As1 Cu1 K1 Na1 in Ama2 by r²SCAN+D3(BJ) -> effective mass of electrons 0.37 m_0
InBiO4 in Cmmm, -1.5% biaxial strain in the (001) plane by GGA-PBEsol (remark: doubtful) -> wavenumber of the lowest-lying optical phonon at the Brillouin zone centre (negative if imaginary) 31.89 1/cm
Cu1 Mg3 Zn2 in Cmmm by r²SCAN+rVV10 -> density of states N(E) averaged over approximately E_F ± 0.2 eV 0.272 states/eV per atom
S1 Sc2 Se2 in Immm by r²SCAN -> polycrystalline shear wave velocity 3.065 km s⁻¹, θ_D from elastic constants 353.9 K
Cd1 S2 Sn1 in P4/mmm by optB88-vdW -> E_f -0.61 eV atom⁻¹
Ge3 S2 Se1 Sn1 Te1 in Pm by r²SCAN+rVV10 -> E_f -0.22 eV atom⁻¹
Mg1 Se2 in R3̄m, +2.4% biaxial strain in the (0001) plane by HSE -> out-of-plane strain ε_⊥ for the (0001) orientation -0.937 %
L10 NiFe, +1% biaxial strain in the (110) plane by r²SCAN -> net magnetization 1.76 μ_B/atom [lab value: unstrained Fe0.5Ni0.5 (alloy, Fm-3m): saturation moment per atom 1.65 μB (magnetisation)]
CoPtNi2 in P4/mmm by DFT-LDA -> E_f -0.04 eV atom⁻¹
Al1 Cr2 Mo1 in Fm3̄m by PET-OMat-S (machine-learned potential) -> G_VRH 103.9 GPa, VRH-averaged elastic modulus E 253.9 GPa, elastic modulus C11 273.4 GPa, elastic modulus C12 91.88 GPa, elastic modulus C44 113.7 GPa, Poisson's ratio (Voigt–Reuss–Hill average) 0.222
InGa2P2As in I-4m2, at 1.5 GPa by HSE -> computed smallest direct gap 1.757 eV
Co1 Cu10 Pt1 in C2/m by HSE -> net magnetization 0.16 μ_B/atom
Co1 Y1 in P2₁/m by DFT-LDA -> computed E_g 0.00 eV
Cd1 Mg3 Pd6 Si2 in R3m by GGA-PBEsol -> density of states N(E) averaged over approximately E_F ± 0.4 eV 0.270 states/eV per atom, G_VRH 60.02 GPa, VRH-averaged elastic modulus E 157.2 GPa, maximum zone-centre phonon frequency ω_max of the modelled cell 430.6 1/cm, Poisson's ratio (Voigt–Reuss–Hill average) 0.309, aggregate compressional wave velocity V_P 5.314 km s⁻¹
Co1 Cu1 Ti1 in Cmcm by GGA-PBEsol -> average volume per atom 12.2 Å3/atom
Mg1 Pd2 Pt2 in Immm by GGA-PBEsol -> bulk elastic modulus 191 GPa
Ba1 Bi1 I1 O2 in I4mm by r²SCAN-L -> average volume per atom 24.7 Å3/atom [lab value: Ba1 Bi1 I1 O2 (Cmcm): volume 24.69 Å³/atom (diffraction)]
Ba4 Bi1 O1 P1 in I4mm by SevenNet-l3i5 (machine-learned potential) -> average volume per atom 36.5 Å3/atom
Al1 B2 In1 N4 in Pm by PET-OMAD-S (machine-learned potential) -> G_VRH 126.2 GPa, VRH-averaged elastic modulus E 321.1 GPa, Poisson's ratio (Voigt–Reuss–Hill average) 0.272, aggregate compressional wave velocity V_P 8.921 km s⁻¹, polycrystalline shear wave velocity 4.994 km s⁻¹, θ_D from elastic constants 795.6 K
O3 Sb1 Sr1 in R3̄ by GGA-PBEsol -> effective mass of electrons 0.39 m_0
WZ indium(III) phosphide, -0.75% uniaxial strain along [1-100] by r²SCAN -> average volume per atom 25.6 Å3/atom [lab value: unstrained InP (F-43m): volume 25.03 Å³/atom (diffraction)]
La4 S1 Se5 in Pm by HSE -> E_f -2.26 eV atom⁻¹
B3 P2 Sb1 in P3m1, -1.5% biaxial strain in the (0001) plane by GGA-PBEsol -> average volume per atom 13.2 Å3/atom
lithium aluminum oxide in I4̄2d by r²SCAN+D3(BJ) (remark: without LO-TO splitting) -> highest Γ-point phonon frequency 781 1/cm